First-principles data

| formula | symmetry | case | method | remark | volume per atom [Å^3/atom] | lab value |
|---|---|---|---|---|---|---|
| Mo3NbSe7Te | P3m1, No. 156 | -1% biaxial strain in the (0001) plane | r2SCAN+D3(BJ) | - | 21 | - |
| Cu-In-Sn-Bi compound Cu3InSn3Bi | Pmm2, No. 25 | at 4.5 GPa | DFT-PBEsol | - | 21 | - |
| Ti5S4Se6 | Cm | Cm order with 50% unlike pairs | r2SCAN+D3(BJ) | - | 21 | - |
| Ru-Ni compound Ru3Ni | P4/mmm, No. 123 | - | DFT-r2SCAN | - | 13 | - |
| MgHg2S3 (magnesium mercury sulfide) | Cc, No. 9 | -2.4% uniaxial strain along [010] | DFT-r2SCAN | - | 25 | - |
| dinickel silicide (Ni2Si) | Pnma, No. 62 | +2% uniaxial strain along [010] | PET-OMat-S (machine-learned potential) | - | 11 | unstrained Ni2Si (Pnma): volume = 10.87 Å³/atom (diffraction) |
| Ba-Ir-Cu-Al compound Ba2IrCuAl4 | Amm2, No. 38 | -2.4% biaxial strain in the (100) plane | DFT-PBEsol | - | 22 | - |
| potassium hexabromoosmate (K2OsBr6) | Fm-3m, No. 225 | -2% uniaxial strain along [111] | DFT-r2SCAN | - | 30 | unstrained K2OsBr6 (Fm-3m): volume = 30.35 Å³/atom (diffraction) |
| ditantalum nitride (Ta2N) | P-31m, No. 162 | -2.4% uniaxial strain along [1-100] | optPBE-vdW | - | 13 | - |
| calcium hydride (CaH2) | Fm-3m, No. 225 | started as fluorite | DFT (LDA) | - | 12 | CaH2 (Pnma): volume = 12.23 Å³/atom (293 K, diffraction) |
| Au-Pb compound Au2Pb5 | R-3m, No. 166 | at 0.5 GPa | PET-OMAD-S (machine-learned potential) | - | 28 | - |
| Bi2Sb4SeTe8 | Cm, No. 8 | +2.4% biaxial strain in the (001) plane | r2SCAN+D3(BJ) | - | 34 | - |
| N2STi2 | Cmc21, No. 36 | -2% uniaxial strain along [001] | DFT-PBEsol | - | 17 | - |
| Ni2AgCu2Al5 | C2/m | +1.2% biaxial strain in the (010) plane | DFT-r2SCAN | - | 14 | - |
| ordered Hg0.375Zn0.625S0.75Te0.25 | P3m1, No. 156 | -0.5% uniaxial strain along [0001] | Stillinger-Weber (force field) | - | 24 | - |
| Nb-Ta compound Nb11Ta | Cmmm, No. 65 | at 6 GPa | r2SCAN+D3(BJ)-ATM | - | 17 | - |
| C8H18N2Te4 | C2/m, No. 12 | - | r2SCAN+D3(BJ) | - | 14 | - |
| Zr2VSb (zirconium vanadium antimonide) | P4/mmm, No. 123 | - | PET-OMat-S (machine-learned potential) | - | 20 | - |
| Ce2AgAuSi2 (cerium silver gold silicide) | P3m1, No. 156 | -4.5% uniaxial strain along [1-100] | DFT-PBEsol | - | 21 | - |
| Ge2N2O | Cmc21 | -0.75% uniaxial strain along [100] | DFT-PBEsol | - | 14 | unstrained Ge2N2O (Cmc21): volume = 13.68 Å³/atom (diffraction) |
| Co2O4PdSi | Fmm2, No. 42 | - | DFT-r2SCAN | - | 12 | - |
| TaWCo6 | Pmm2 | -1% biaxial strain in the (001) plane | DFT-PBEsol | - | 11 | - |
| ZnWN2 | P63mc | at 10 GPa | DFT-r2SCAN | - | 10 | - |
| MgPbZn2Se4 (magnesium lead zinc selenide) | I-42m, No. 121 | - | MACE-MPA-0 (machine-learned potential) | - | 28 | - |
| KB2BiO6 | R-3 | - | optB88-vdW | - | 14 | - |
| HfW4Se10 (hafnium tungsten selenide) | P-3m1, No. 164 | - | rev-vdW-DF2 | - | 21 | - |
| Sb2Se4SnTe | P1, No. 1 | - | DFT-PBEsol | - | 33 | - |
| ordered FeCoPd2As1.5P0.5 | Fmm2, No. 42 | - | DFT-r2SCAN | - | 14 | - |
| cubic strontium hafnate | Pm-3m, No. 221 | - | MACE-MPA-0 (machine-learned potential) | - | 14 | - |
| Fe-Ni compound Fe3Ni2 | P4/mmm, No. 123 | - | DFT-r2SCAN | - | 11 | - |
| anticotunnite lithium oxide | - | at 12 GPa | DFT-HSE06 | - | 7 | Li2O (Fm-3m) at ambient pressure: volume = 8.18 Å³/atom (diffraction) |
| Fe2Au5Si (iron gold silicide) | Pbam, No. 55 | - | r2SCAN+rVV10 | not the ground state | 16 | - |